Simulation summary

* cubic cesium potassium arsenide (CsK₂As) (space group Fm3̄m, cubic): HSE calculated least direct gap 1.57 eV
* LaAlSiS5 (space group P212121): r²SCAN+rVV10 calculated least direct gap 2.69 eV
* hexagonal iron gallium oxide (FeGa₃O₆) (space group P6̄m2, hexagonal): PBE0 calculated least direct gap 4.01 eV, density 5.82 g/cm³, energy above competing phases 108 meV/atom; vs expt.: Ga1.5Fe0.5O3 (alloy, C2/m): smallest direct gap = 3.68 eV (film, doped, optical transmission)
* monoclinic B₂S₃ (boron sulfide) (space group Cc, monoclinic): HSE calculated least direct gap 3.70 eV
* monoclinic rubidium titanium telluride (RbTiTe₂) (space group C2/m, monoclinic): r²SCAN calculated least direct gap 0.98 eV, calculated band gap with spin-orbit coupling 0.90 eV
* hexagonal lithium zinc gallium nitride (LiZnGaN₂) (space group P6₃mc, hexagonal): HSE calculated least direct gap 1.49 eV
* AlBN2 (space group P21/c): r²SCAN calculated least direct gap 4.04 eV
* cubic As₂Te₃ (arsenic telluride) (space group I2₁3, cubic): HSE calculated least direct gap 2.12 eV; vs expt.: As2Te3 (monoclinic, C2/m): band gap = 1.0 eV (0 K)